Computed values

[MS1] Ti(11-20) (R-3m, no. 166), 5.8 Å film: work function = 3.2 eV; vs measured: Ti (P63/mmc): work function = 4.33 eV
[vdW-DF-cx] LaPdGeN(100) (P4/nmm, no. 129), 5.9 Å film: work function = 2.9 eV
[PBEsol] Y4ScCu5(101) (P4/mmm, no. 123), 13.3 Å film: work function = 3.5 eV
[PBEsol] CaSc4Zn5 (P4/mmm), (101) surface, 13.2 Å film: work function = 3.5 eV
[r²SCAN+SOC] L21 YCu2In(110), 4.6 Å film: work function = 3.4 eV
[optB86b-vdW] Ta4NiP(101) (P4/mcc, no. 124), 7.6 Å film: work function = 4.4 eV
[GAM] ScCo2BSi(100) (I4mm, no. 107), 5.4 Å film: work function = 4.1 eV
[PBEsol] Sr6InAl (I4/mmm), (100) surface, 5.7 Å film: work function = 2.7 eV
[optB88-vdW] MnRhTe, (110)-oriented film, about 11 Å thick (on the ordered crystal's own axes): work function = 4.4 eV
[PBEsol] RbCo3O6(010) (C2/m, no. 12), 4.2 Å film: work function = 5.3 eV
[r²SCAN] Mg3RhCu2, (110)-oriented film, about 9 Å thick: work function = 4.1 eV
[r²SCAN] Y5SnS4(001) (I4/m, no. 87), 11.2 Å film: work function = 2.9 eV
[PBEsol] Y4RuCu3 (P4/mmm), (110) surface, 4.8 Å film: work function = 3.2 eV
[HSE06] Y2Rh2Zn(100) (Immm, no. 71), 10.2 Å film: work function = 3.4 eV
[r²SCAN] Ta7Ni6 (R-3m), (10-11) surface, 12.5 Å film: work function = 4.3 eV
[r²SCAN] VSn2(101) (I4/mcm, no. 140), 10.3 Å film: work function = 4.4 eV
[PBEsol] ZrPS(100) (P4/nmm, no. 129), 8.9 Å film: work function = 4.2 eV
[LDA] TiTaMn, (110)-oriented film, about 11 Å thick: work function = 4.7 eV
[r²SCAN] Ag5Al3(100) (C2/m, no. 12), 4.6 Å film: work function = 4.2 eV
[PBEsol+U] Ti6NO2 (P-31m), (11-20) surface, 10.2 Å film: work function = 3.6 eV
[LDA] InAl8(100) (I4/mmm, no. 139), 4.4 Å film: work function = 4.3 eV
[r²SCAN] TiMo6(001) (Fmmm, no. 69), 15.4 Å film: work function = 4.6 eV
[PBEsol] NiAgCu2(100) (I4/mmm, no. 139), 9.3 Å film: work function = 4.8 eV
[vdW-DF3-opt1] V2MoAu(110) (P4/mmm, no. 123), 11.0 Å film: work function = 4.8 eV
[PBEsol] Co2GaGe2(0001) (P-3m1, no. 164), 18.9 Å film: work function = 4.7 eV
[r²SCAN] La2Fe3(10-10) (P-3m1, no. 164), 7.0 Å film (remark: doubtful): work function = 3.1 eV
[r²SCAN+D3(BJ)] Sc2ZrO (P63/mmc), (10-10) surface, 13.6 Å film: work function = 2.9 eV
[r²SCAN] Sc2PtSn, (110)-oriented film, about 9 Å thick (on the ordered crystal's own axes), with Zr for the outermost Sc: work function = 3.9 eV
[PBEsol] Ta3Al2(100) (P4/mbm, no. 127), 13.8 Å film: work function = 4.4 eV
[HISS+SOC] V2Se (P4/nmm), sheet, 2 layers: work function = 4.1 eV
[HSE06] MnCo4Ni4(100) (I4/mmm, no. 139), 14.8 Å film: work function = 3.9 eV
[PBEsol] Hf3TiP4 (P3m1), (11-20) surface, 5.4 Å film: work function = 4.2 eV